* BiAu3La3SbPH3 (R3): SevenNet-0+D3(BJ) (machine-learned potential) elastic-constant Debye temperature T_D 155.1 K
* InAl4N5 (Imm2): PET-MAD-S 1.6 (machine-learned potential) elastic-constant Debye temperature T_D 755.4 K
* Bi6La3SbAs2 (C2/m), -0.5% equibiaxial strain in (010): HISS+SOC calculated band gap 0.00 eV
* NbMg2N3 (C2/m): r2SCAN+D3(BJ)-ATM frequency of the highest optical mode at Γ in the computed cell 711.1 1/cm
* KNaLiAlH6 (F-43m): SevenNet-l3i5 (machine-learned potential) Hill-averaged shear modulus G_H 18.16 GPa, VRH-averaged elastic modulus E 46.90 GPa, frequency of the highest optical mode at Γ in the computed cell 1594 1/cm, ν_H 0.291, longitudinal wave speed c_L in a polycrystal 6.345 km s⁻¹, speed of sound (shear waves, polycrystal) 3.444 km s⁻¹
* Zn4MgS3Te2 (Imm2), +1% [100] uniaxial strain: HSE06 calculated band gap 2.03 eV
* AgK3Te (P63/m): optB88-vdW (remark: doubtful: it includes the strain energy of another functional's geometry) formation energy from the elements -0.66 eV/atom
* In3Ir2Ta3 (P-62m): SevenNet-l3i5 (machine-learned potential) (remark: doubtful: it relaxed to a cell whose proportions differ from the given one's by over 8%) V/N 18.6 Å^3/atom
* B2 VRu (Pm-3m), +1.5% biaxial strain in the (110) plane: rev-vdW-DF2 V/N 13.5 Å^3/atom; vs lab value: unstrained VRu (Pm-3m): volume = 13.50 Å³/atom (diffraction)
* Fe3Al (Fm-3m), +3.6% biaxial strain in the (111) plane, other dimensions held: PBEsol (remark: without LO-TO splitting) ω_max(Γ) 354 1/cm
* Ag5Sc (P4/mmm): vdW-DF2 density of states N(E) averaged over approximately E_F ± 0.2 eV 0.506 states/eV per atom
* TaInTlKSe4 (I222): r2SCAN+D3(BJ) (remark: doubtful) hole conductivity effective mass (directional harmonic mean) 0.903 mₑ
* LuSeF (Cmcm): r2SCAN formation energy from the elements -3.11 eV/atom
* ScAl3N4 (R3m), +1.5% biaxial strain in the (0001) plane: HSE06 calculated lowest direct bandgap 4.452 eV
* SrCoF6 (R-3m), +2.25% uniaxial strain along [1-100], other dimensions held: HSE06 (remark: doubtful: a missing or small moment may come from starting with too little spin, or none) total magnetic moment per atom 0.12 μB/atom
* BeCsBrCl2 (Cc): PBEsol average ε_∞ 2.689, long-wavelength refractive index n_∞ averaged over polarisation directions 1.640
* YLa3S6 (P3m1): r2SCAN+SOC V/N 26.1 Å^3/atom
* SrOs2O6 (P-31m), +1.5% biaxial strain in the (0001) plane: r2SCAN V/N 14.0 Å^3/atom
* L10-ordered MnIr, [110], [001] shear strain component = +3.6%: LDA total magnetic moment per atom 0.00 μB/atom
* B6N5As (Pmm2): SCAN density of states N(E) averaged over approximately E_F ± 0.4 eV 0.026 states/eV per atom
* CuKO (I4/mmm): MACE-MPA-0 (machine-learned potential) wavenumber of the lowest-lying optical phonon at the Brillouin zone centre (negative if imaginary) 58.66 1/cm
* Zr2TiFe3 (R-3m): PBEsol wavenumber of the lowest-lying optical phonon at the Brillouin zone centre (negative if imaginary) 133.7 1/cm
* Rh4As4Se3S (Cm): PBEsol V/N 17.5 Å^3/atom
* MgSr2Te3 (P-3m1): PET-OMat-S (machine-learned potential) formation energy from the elements -1.41 eV/atom
* RhRuTa2 (Fm-3m): PBEsol wavenumber of the lowest-lying optical phonon at the Brillouin zone centre (negative if imaginary) -65.22 1/cm
* AlScGe2O7 (C2): MACE-MPA-0+D3(BJ) (machine-learned potential) wavenumber of the lowest-lying optical phonon at the Brillouin zone centre (negative if imaginary) 43.68 1/cm
* GaAl2InBAs5 (Cm): r2SCAN (remark: without LO-TO splitting) ω_max(Γ) 586 1/cm
* GdTaO4 (P2/c): M06-SX maximum atom-resolved spin moment 6.889 Bohr magnetons
* GaAu2Zr (I4/mmm): PET-OMAD-S (machine-learned potential) Hill-averaged shear modulus G_H 18.67 GPa, VRH-averaged elastic modulus E 53.50 GPa, stiffness matrix element C11 147.8 GPa, stiffness matrix element C12 118.2 GPa, stiffness matrix element C13 129.0 GPa, stiffness matrix element C33 142.1 GPa
* AlGa3P2As2 (Pmm2), at p = 1.5 GPa: GFN1-xTB (tight binding) V/N 22.1 Å^3/atom
* RuPbTeO6 (P312): vdW-DF2 total magnetic moment per atom 0.22 μB/atom
* Al6Ga2Ru (P-62m): PBEsol formation energy from the elements -0.22 eV/atom